We ran MACE-MPA-0 (machine-learned potential) on HfTi₃O₈ (R3̄m, No. 166) and found that its energy of formation is -3.1 eV/atom. When C6H4F4Br2P2 (P-1) is calculated with RS-DDH, the computed band gap is 5.0 eV. We ran LAK on K₃SeO₄F (I4/mcm, No. 140) (under +2.25% shear between [100] and [001]) and found that its computed smallest direct gap is 5.008 eV. When U3Ru2NiAl3 (P-62m) is calculated with PBEsol, the volume is 17 Å³/atom. When KScRu2O6 (P4/mmm) (at 12 GPa) is calculated with r²SCAN+rVV10, the volume is 11 Å³/atom. We ran MEAM (force field) on Mn3Fe2Co2 (Cm) (remark: without LO-TO splitting) and found that its top optical phonon is 271 cm-1. When W₂CoAl₃ (R3̄m, No. 166) is calculated with rSCAN, the density of states within about 0.2 eV of the Fermi level is 0.283 states/eV per atom. We ran HSE03 on PtNiAl₂ (Fm3̄m, No. 225) and found that its computed band gap is 0.0 eV. We ran PBEsol on TiNbCu4Al2 (P4/mmm) (+2% biaxial strain in the (001) plane) (remark: doubtful) and found that its net moment is 0.1 μB/atom. When caesium lead triiodide (CsPbI₃) (Cmcm, No. 63) (+1.6% (001) biaxial strain, out-of-plane dimension fixed) is calculated with HSE06, the computed band gap is 3.1 eV. When RbCN (Pmmn, No. 59) is calculated with HSE06 (remark: without LO-TO splitting), the top optical phonon is 2178 cm-1. We ran PBEsol on VCrIr₁₀ (Imm2, No. 44) and found that its volume is 14 Å³/atom. We ran optB88-vdW on C₃H₁₂AlN (R3m, No. 160) (at a pressure of 2 GPa) and found that its computed smallest direct gap is 5.590 eV. We ran r²SCAN+D3(BJ) on C₂₈H₃₀O₂S₂ (P1̄, No. 2) (at a pressure of 3 GPa) and found that its hole mass (harmonic mean over directions) is 1.574 m_e. When rhombohedral LaNiO₃ (+1.5% equibiaxial strain in (0001)) is calculated with r2SCAN, the volume is 11 Å³/atom. Experimentally, unstrained LaNiO3 (R-3c) has a volume of 11.25 Å³/atom (diffraction). When Ir₃Pt (I4/mmm, No. 139) is calculated with optB86b-vdW, the density of states within about 0.2 eV of the Fermi level is 1.185 states/eV per atom. We ran r2SCAN on AgCd (Pm-3m) (+2.25% biaxial strain in the (001) plane, other dimensions held) and found that its lowest optical phonon at the zone centre (negative if imaginary) is 113.0 cm⁻¹. We ran PBEsol+SOC on PuMn₂ (Fd3̄m, No. 227) and found that its density of states within about 0.2 eV of the Fermi level is 2.484 states/eV per atom. When Zr₂S₃ (C2/m, No. 12) is calculated with PBEsol, the volume is 20 Å³/atom. We ran r2SCAN on Pb₄GeS₅ (I4, No. 79) (-0.8% equibiaxial strain in (001)) and found that its volume is 25 Å³/atom. When Cu₂VSeS₃ (Cm, No. 8) is calculated with r²SCAN+D3(BJ), the energy of formation is -0.6 eV/atom. We ran vdW-DF2 on TiMoCo₆ (Fm3̄m, No. 225) and found that its bulk modulus is 204 GPa. When Sr₃Pb₅O₈ (I4mm, No. 107) is calculated with DD-r²SCANH, the computed smallest direct gap is 3.419 eV and the median energy of the optical transitions is 6.461 eV. We ran LDA on C₅H₁₀N₂Te₂ (C2/c, No. 15) and found that its mean electron mass is 2.12 m_e. When LiCuPb₂Cl₆ (R3, No. 146) is calculated with SevenNet-l3i5 (machine-learned potential), the volume is 28 Å³/atom. When Cs₂N₂F (C2/m, No. 12) is calculated with r2SCAN, the density of states within about 0.2 eV of the Fermi level is 0.492 states/eV per atom. We ran LAK on Ga₇N₂P₅ (I4̄m2, No. 119) and found that its computed band gap is 1.1 eV. When VFe₅S₈ (Pm, No. 6) is calculated with mBEEF, the density of states within about 0.4 eV of the Fermi level is 0.610 states/eV per atom. When Sr₅N₂Se₂ (C2/m, No. 12) (at a pressure of 6 GPa) is calculated with HSE06, the computed band gap is 1.7 eV. When Ag₃BiSe₄ (Amm2, No. 38) is calculated with SevenNet-0 (machine-learned potential), the energy relative to the I-42m order is -29.34 meV/atom. We ran PET-OMat-S (machine-learned potential) on Zr₂PtNiSi₄ (Pm, No. 6) and found that its volume is 16 Å³/atom. We ran HSE06 on CsRb₃Cd₄O₂Te₄ (P1, No. 1) and found that its computed smallest direct gap is 2.317 eV.